1. Co3Cu3Sn2 (R-3m): MACE-MPA-0 (machine-learned potential) volume 13.5 Å³ per atom
2. Nb3TaN4 (#187), +1.5% (10-10) biaxial strain, out-of-plane dimension fixed: DFT-LDA calculated band gap 0.00 eV
3. SnCuAg2 (#11), ε_biax = -0.75% in the (010) plane: GGA-PBEsol density of states within about 0.2 eV of the Fermi level 0.246 states/eV per atom, energy relative to the unstrained cell 0.868 meV/atom, mean in-plane stress, positive in tension -1.029 GPa
4. CdAgMg2 (#225): GGA-PBE density of states within about 0.2 eV of the Fermi level 0.275 states/eV per atom, mean Fermi velocity 12.62 10⁵ m/s
5. CoTiGeSi3 (#5): SevenNet-l3i5 (machine-learned potential) bulk modulus 144 GPa
6. AlGaAs2 (#156): GGA-PBE shear modulus (Hill average) 38.91 GPa, Young's modulus (Hill average) 96.92 GPa, energy relative to the Pmc21 structure -2.27 meV/atom
7. Zn2MgO3 (#156), ε_biax = +0.75% in the (0001) plane: r²SCAN volume 11.9 Å³ per atom
8. Al2Ga (#139), uniaxial [100] strain of +1.6%, laterally clamped: GGA-PBEsol (remark: doubtful: the k-mesh, or the interpolation on it, may be too coarse) mean distance to the nearest neighbour 2.842 Å, shortest distance from Ga to its first shell of neighbours 2.858 Å, longest distance from Ga to its first shell of neighbours 2.972 Å
9. Ti2SrBaO6 (#123), [110]–[001] shear strain: +3%: GGA-PBEsol (remark: doubtful) hole mass (harmonic mean over directions) 1.175 m_e
10. Nb3Ta3C2N4 (#8), ε_biax = -1% in the (001) plane: GGA-PBEsol density of states within about 0.4 eV of the Fermi level 0.331 states/eV per atom, energy relative to the unstrained cell 4.350 meV/atom, mean in-plane stress, positive in tension -6.760 GPa
11. Al4AsSb3 (#121), +2.4% (001) biaxial strain, out-of-plane dimension fixed: PET-OMAD-S (machine-learned potential) energy relative to the unstrained cell 11.43 meV/atom, mean in-plane stress, positive in tension 2.647 GPa
12. GaLaGe (#187): MACE-MPA-0 (machine-learned potential) energy of formation -0.74 eV per atom
13. wurtzite CdS (#186): GGA-PBE lattice constant a 4.197 Å, lattice constant c 6.830 Å, density 4.606 g/cm³, mean distance to the nearest neighbour 2.565 Å, shortest distance from Cd to another atom 2.565 Å [experiment: a = 4.136, c = 6.714 Å (hexagonal, 300 K), density 4.82 g/cm³ (hexagonal, 298 K)]
14. antifluorite Rb2S (Fm-3m): r²SCAN lowest optical phonon at the zone centre (negative if imaginary) 81.78 cm⁻¹
15. WZrCu2O6 (#148): PET-MAD-S 1.6 (machine-learned potential) lowest optical phonon at the zone centre (negative if imaginary) 84.74 cm⁻¹
16. Co8Mo2NbTa (#156), uniaxial [1-100] strain of +2%, laterally clamped: r²SCAN density of states within about 0.4 eV of the Fermi level 1.119 states/eV per atom, spin polarisation near the Fermi level -28.80 %, largest spin moment on one atom 1.907 μB
17. CrTiSr2O6 (#123): GGA-PBE energy of formation -2.78 eV per atom
18. RbGeBr2I (#123): PET-OMAD-S (machine-learned potential) lowest optical phonon at the zone centre (negative if imaginary) -77.28 cm⁻¹
19. Co2LaB2 (#139), ε_biax = +1.6% in the (001) plane: r²SCAN volume 13.4 Å³ per atom
20. Ge2Si3C3Sn2 (#156): rev-vdW-DF2 volume 16.9 Å³ per atom
21. Mg2Cl3Br (#156): PBE+D3(BJ) lowest optical phonon at the zone centre (negative if imaginary) 24.69 cm⁻¹, mean electronic relative permittivity 3.034
22. LuAlO3 (Imma): MACE-MPA-0 (machine-learned potential) energy of formation -3.47 eV per atom
23. Cd5S4Se (#8), ε_biax = +1% in the (010) plane: r²SCAN hole mass (harmonic mean over directions) 0.344 m_e, energy relative to the unstrained cell 1.192 meV/atom, mean in-plane stress, positive in tension 0.868 GPa
24. CuSr2O3 (#71): GGA-PBEsol density of states within about 0.2 eV of the Fermi level 0.118 states/eV per atom
25. ZnGeAl (#99): revTPSS (remark: doubtful: it includes the strain energy of another functional's geometry) energy of formation 0.15 eV per atom
26. La3FeAl2O9 (Cmmm): GGA-PBEsol volume 10.7 Å³ per atom
27. hexagonal-diamond Ge, ε_[11-20] = -2.25%, uniaxial: PET-OMAD-S (machine-learned potential) volume 22.5 Å³ per atom [experiment: unstrained Ge (Fd-3m): volume 22.63 Å³/atom (diffraction)]
28. MnBi2Te4, sheet, +3% biaxial strain in its plane: SCAN net moment 0.71 μB per atom
29. Ni5Pd4Fe2Mn (#99), ε_biax = -1.2% in the (110) plane: GGA-PBEsol strain normal to the (110) plane 1.016 %
30. InGaSeTe (R3m): PBEsol+D3(BJ) lowest optical phonon at the zone centre (negative if imaginary) 44.19 cm⁻¹
31. Ga5Al3N8 (Cm), -2% uniaxial strain along [001]: GGA-PBEsol lattice constant a 10.19 Å, lattice constant b 6.338 Å, lattice constant c 7.337 Å, density 5.142 g/cm³, mean distance to the nearest neighbour 1.907 Å, shortest distance from Ga to its first shell of neighbours 1.920 Å
32. VS2, two-dimensional crystal, uniaxially strained by +1.5% along a shortest lattice vector, transverse dimensions unchanged: GGA-PBEsol density of states within about 0.2 eV of the Fermi level 0.523 states/eV per atom, spin polarisation near the Fermi level -15.98 %, largest spin moment on one atom 0.713 μB, energy relative to the unstrained cell 1.677 meV/atom, uniaxial stress, positive in tension 1.480 N/m